compound  space group  measured  functional  remark  result
KB$_2$AsO$_6$  Cc  -  r2SCAN  -  calculated E$_{gap}$ 3.30 eV
LiFeP  P4/nmm  -  PBEsol  -  net magnetization 0.00 Bohr magnetons per atom
CsGeIO$_6$  P312  -  HSE06  -  calculated E$_{gap}$ 4.59 eV
IrOF  Pmn2$_1$  -  r2SCAN  -  calculated E$_{gap}$ 0.88 eV
LiNiH$_2$  R$\bar{3}$m  -  r2SCAN  -  ΔE$_f$ -0.21 eV per atom
inverse spinel CuFe$_2$O$_4$  Imma  CuFe2O4 (inverse spinel): saturation magnetisation 0.17 T  r²SCAN+rVV10  -  largest local moment 3.78 μB; magnetization 0.16 T; ferromagnetic stabilization energy relative to the lowest competing magnetic order -217 meV per magnetic atom
NiSiP  P2$_1$3  -  PBE  -  cell volume per atom 14.2 Å3/atom
RbNiFeF$_6$  Pmmm  -  r²SCAN+U  -  density 4.12 g cm⁻³; E$_{compound}$ − E$_{competing}$ phases 52 meV/atom
Li$_3$Co$_5$O$_8$  P2/m  -  r²SCAN+U  -  net magnetization 0.00 Bohr magnetons per atom
Tl3SrInTe3  Fmm2  -  r²SCAN+rVV10  -  density 7.56 g cm⁻³; E$_{compound}$ − E$_{competing}$ phases 21 meV/atom; cohesive energy E$_c$ 3.13 eV per atom
Cs$_2$MnF$_5$  I4mm  -  r²SCAN+U  the magnetic order is undecided  largest local moment 3.20 μB; magnetization 0.26 T; ferromagnetic stabilization energy relative to the lowest competing magnetic order 0.0 meV per magnetic atom
HfVF6  Fm-3m  -  r²SCAN+rVV10  -  largest local moment 2.24 μB; magnetization 0.00 T; ferromagnetic stabilization energy relative to the lowest competing magnetic order -4 meV per magnetic atom
SrHg3  P63/mmc  -  PBE  -  density 10.11 g cm⁻³; E$_{compound}$ − E$_{competing}$ phases -35 meV/atom; cohesive energy E$_c$ 0.96 eV per atom; electronic DOS g(E$_F$) 0.58 per eV per atom
Li$_3$Sc$_3$Nb$_2$C$_4$  P$\bar{3}$m1  -  PBEsol  -  cell volume per atom 15.3 Å3/atom
Li5CuS3  Amm2  -  HSE06  -  calculated min. direct gap 4.03 eV; density 2.57 g cm⁻³; E$_{compound}$ − E$_{competing}$ phases 53 meV/atom
TlPbI$_3$  R$\bar{3}$  TlPbI3 (Cmcm): band gap 2.23 eV (powder, 295 K, diffuse reflectance)  HSE06  -  calculated min. direct gap 3.07 eV